| Formula | Space group | Case | Functional | Remark | Result | experiment |
|---|---|---|---|---|---|---|
| ordered Zr₀.₅Ti₀.₅O₂ | C2 | biaxial ε_∥ = +1.5%, (001) plane | MS-PBEl | - | theoretical min. direct gap 3.179 eV | unstrained Zr0.5Ti0.5O2 (alloy, Pbcn): band gap = 3.65 eV (diffuse reflectance at room temperature) |
| tantalum iridium silicide (TaIrSi) | F4̄3m | biaxial ε_∥ = -0.75%, (001) plane | r²SCAN | - | crystal density 12.92 g/cm³; mean nearest-neighbour distance 2.559 Å; smallest first-neighbour distance of tantalum 2.559 Å; maximum distance from Ta to its first-shell neighbors 2.559 Å; relative change in the (001) interplanar spacing 0.866 % | - |
| europium manganese cobalt phosphide (EuMnCoP₂) | I4̄m2 | - | r²SCAN | doubtful: it relaxed to a cell whose proportions differ from the given one's by over 8% | density of electronic states g(E) within roughly 0.2 eV on either side of the Fermi level 0.454 states/eV per atom; spin polarization near E_F 47.96 %; largest single-site spin moment (m_max) 6.889 μB | - |
| SrBeAsH | P3m1 | - | HSE06 | - | enthalpy of formation -0.82 eV per atom | - |
| Nb₃W intermetallic | Pm3̄n | - | vdW-DF3-opt2 | - | atomic volume 17.5 Å³/atom | - |
| MgAgBi intermetallic | P4/nmm | - | WC | - | lowest q = 0 optical phonon frequency ν_opt (minus sign if imaginary) 42.40 cm^-1 | - |
| CaLa₂GeO | P4/mmm | - | r²SCAN | - | c-axis resistivity–mean free path product 13.64 10⁻¹⁶ Ω m² | - |
| cobalt zinc germanide (Co₂ZnGe₂) | P3̄m1 | - | HSE06 | - | lowest q = 0 optical phonon frequency ν_opt (minus sign if imaginary) 140.7 cm^-1 | - |